formula; symmetry; case; method; result; experimental value
Ir4P4Te3S; R3; +1.5% biaxial strain in the (0001) plane; DFT-LDA; calculated smallest direct gap 1.361 eV; -
NaNCO; R3m, rhombohedral; external pressure of 10 GPa; GW (G0W0 from PBE); calculated smallest direct gap 8.109 eV; -
In₃Ga₂AlP₆; C222, orthorhombic; -; PBEsol+D3; calculated smallest direct gap 1.112 eV; -
Y₂CN₂O₂; P6₃/mmc, hexagonal; +2.25% axial strain along [0001] at fixed cross-section; HSE06 hybrid DFT; calculated smallest direct gap 5.148 eV; -
ordered Ac₂Se₁.₅S₀.₅Te; Cm, monoclinic; +1% axial strain along [010] at fixed cross-section; DD-RSH-CAM; calculated smallest direct gap 3.198 eV; -
C₃ClN; P2₁/m, monoclinic; -; RS-DDH; calculated smallest direct gap 6.753 eV; -
Ge₂SnN₄; R3m, rhombohedral; -; GLLB-SC; calculated smallest direct gap 2.030 eV; -
Sc₇InO₁₂; Pm, monoclinic; -; optB88-vdW; calculated smallest direct gap 2.715 eV; -
AcZn₂VN₄; I-42m, tetragonal; under uniaxial strain of +1% in the [001] direction; HSE06 hybrid DFT; calculated smallest direct gap 2.772 eV; -
CsLiHgSe₂; I-4m2, tetragonal; -; HSE06 hybrid DFT; calculated smallest direct gap 1.759 eV; -
ordered Mg₀.₇₅Zn₀.₂₅O; Pmm2, orthorhombic; ε_biax = +1.5% in the (001) plane; HSE06 hybrid DFT; calculated smallest direct gap 4.445 eV; -
AlB2N3; Imm2; -0.5% uniaxial strain along [010]; HSE06 hybrid DFT; calculated smallest direct gap 4.832 eV; -
ZnO2; Pa-3; +1% biaxial strain in the (110) plane, other dimensions held; r2SCAN+D4; calculated smallest direct gap 2.982 eV; -
Tl₂HgSiSe₄; I-42m, tetragonal; external pressure of 2 GPa; HISS+SOC; calculated smallest direct gap 1.175 eV; -
CsAsH₂; Cm, monoclinic; -; HSE06@PBE; calculated smallest direct gap 2.414 eV; -
ZnO; R3m, rhombohedral; -; HSE06 hybrid DFT; calculated smallest direct gap 2.447 eV; ZnO (wurtzite, P63mc): band gap 3.2 eV
Ga₃AlBP₅; Imm2, orthorhombic; in the Ga₃AlBAs₅ lattice; HISS; calculated smallest direct gap 1.967 eV; -
double perovskite Ca₂LaTaO₆; -; -; DD-PBE0+SOC; calculated smallest direct gap 6.294 eV; -
ordered Ga₀.₇₅Al₀.₂₅P₀.₅As₀.₅; P3m1, trigonal; under uniaxial strain of +1.6% in the [1-100] direction; r2SCAN50; calculated smallest direct gap 3.946 eV; -
Sc₅AgS₈; F-43m, cubic; -; optB86b-vdW; calculated smallest direct gap 1.405 eV; -
B₇N₅As₂; I-4m2, tetragonal; in the B₇N₅P₂ lattice; TASK; calculated smallest direct gap 0.621 eV; -
Al2BP2As; P3m1; +1% biaxial strain in the (0001) plane; TASK; calculated smallest direct gap 1.710 eV; -
MgF2; Pbcn; -; PBEsol+D3(BJ); calculated smallest direct gap 7.240 eV; MgF2 (P42/mnm): optical gap 11.8 eV (single crystal)
K₂MgTe₂; Ibam, orthorhombic; -; HSE06 hybrid DFT; calculated smallest direct gap 3.324 eV; -
Ga₃B₂P₅; R3m, rhombohedral; -; HISS+SOC; calculated smallest direct gap 1.851 eV; -
ordered Cd₀.₆Hg₀.₄S; I-4m2, tetragonal; -; BLYP; calculated smallest direct gap 0.322 eV; -
4H-SnS₂; P6₃mc, hexagonal; +1.5% [1-100]/[11-20] shear strain; HSE06+D3; "calculated smallest direct gap 2.522 eV; energy relative to the unstrained cell 0.816 meV/atom; shear stress 0.729 GPa"; unstrained SnS2 (CdI2 type, P-3m1): smallest direct gap 2.88 eV (single crystal, forbidden direct transitions, optical absorption)
In3Al2P3As2; Imm2; -; WC; calculated smallest direct gap 0.765 eV; -
wurtzite ZnTe; P6₃mc, hexagonal; external pressure of 1 GPa; HSE06 hybrid DFT; calculated smallest direct gap 2.357 eV; ZnTe (P63mc): band gap 2.3 eV (nanostructure, micro-photoluminescence of single nanowires at room temperature)
Bi2S3; R-3c; +1.6% uniaxial strain along [0001]; SOGGA; calculated smallest direct gap 1.189 eV; Bi2S3 (Pnma): smallest direct gap 1.7 eV (electrodeposited film)
ordered Hg₀.₂₅Zn₀.₇₅S₀.₅Se₀.₅; Pm, monoclinic; under uniaxial strain of +2% in the [100] direction; DFT (PBEsol); calculated smallest direct gap 0.684 eV; -
As₃PSe₆; Pm, monoclinic; -; DFT-LDA; calculated smallest direct gap 0.166 eV; -